{"formula": "monoclinic SnGeSiN4", "sg": "Pm", "xc": "HSE06@PBE", "calculated energy gap [eV]": 2.84}
{"formula": "trigonal Ga2BSbAs2", "sg": "P3m1", "xc": "PET-OMAD-S (machine-learned potential)", "bulk modulus [GPa]": 74}
{"formula": "tetragonal MgPb4SSe4", "sg": "I4mm", "case": "(110) biaxial strain, ε∥ = +2.4%, ε⊥ = 0", "xc": "PBE", "average nearest-neighbour interatomic distance [Å]": 2.846, "distance from lead to the closest atom in its first coordination shell [Å]": 2.842, "largest Pb–ligand distance in the first coordination shell [Å]": 3.687}
{"formula": "orthorhombic Si2CN4", "sg": "Aea2", "case": "-1.2% isotropic strain within the (001) plane", "xc": "PBEsol", "E_strain [meV per atom]": 4.991, "mean in-plane normal stress in the tension-positive convention [GPa]": -4.023}
{"formula": "3C-gallium monophosphide", "observed": "electronic permittivity = 9.04 (300 K), refractive index = 3.31 (visible)", "xc": "PBEsol", "direction-averaged optical dielectric constant": 10.67, "directionally averaged long-wavelength refractive index": 3.267, "Δn (ne − no)": 0.000}
{"formula": "orthorhombic gallium orthovanadate", "sg": "Pmc2_1", "case": "-1% isotropic strain within the (001) plane", "xc": "PET-MAD-S 1.6 (machine-learned potential)", "E_strain [meV per atom]": 1.832, "mean in-plane normal stress in the tension-positive convention [GPa]": -2.728}
{"formula": "MgSc2GeO6", "sg": "P21/c", "case": "at 5 GPa", "xc": "r2SCAN", "largest O–ligand distance in the first coordination shell [Å]": 2.309, "volume change [%]": -2.552}
{"formula": "tetragonal ScGa2AlN4", "sg": "P-42m", "xc": "PET-MAD-S 1.6 (machine-learned potential)", "ΔEf [eV/atom]": -1.15}
{"formula": "rhombohedral Ru2CoPdSi8", "sg": "R-3m", "xc": "PBEsol", "ΔEf [eV/atom]": -0.36}
{"formula": "PtNiGe2", "sg": "P21/m", "xc": "optB88-vdW", "volume per atom [Å³/atom]": 15.7}
{"formula": "TiAl3-type NbGa3", "xc": "PBEsol", "D(E) averaged from about 0.2 eV below to about 0.2 eV above EF [states/eV per atom]": 0.160, "mean Fermi speed [10⁵ m/s]": 3.507, "orientationally averaged unscreened plasma frequency [eV]": 2.306, "intraband plasma energy for polarisation parallel to the basal plane [eV]": 2.222, "Drude ħω_p (c-axis component) [eV]": 2.466, "(ρλ)_avg over directions [10⁻¹⁶ Ω m²]": 44.63}
{"formula": "monoclinic VCuCl2F", "sg": "C2/m", "case": "under 1.5 GPa pressure", "xc": "BLYP", "maximum local spin moment [μ_B]": 2.668}
{"formula": "trigonal IrPt3Al6", "sg": "P3m1", "xc": "PBEsol", "ΔEf [eV/atom]": -0.95}
{"formula": "B2 NiAl", "sg": "Pm-3m", "observed": "C44 = 112.1 GPa (single crystal), melting point = 1682 °C (B2, DTA), Poisson's ratio = 0.31 (single crystal, aggregate average of measured single-crystal constants)", "xc": "r2SCAN", "single-crystal elastic constant C44 [GPa]": 135.4, "melting temperature [K]": 2053, "isotropic Poisson ratio (VRH)": 0.302, "aggregate compressional wave velocity VP [km s⁻¹]": 6.992, "isotropic aggregate VS [km s⁻¹]": 3.724, "elastic Debye temperature θD [K]": 545.4}
{"formula": "TiZrO4", "sg": "R-3m", "case": "at 9 GPa", "xc": "LAK", "direction-averaged hole mass mh (harmonic mean) [m0]": 0.655}
{"formula": "C15b ZrNi5", "case": "-1.6% isotropic strain within the (111) plane", "xc": "PBE", "remark": "doubtful", "net magnetic moment μ [μB/atom]": 0.09}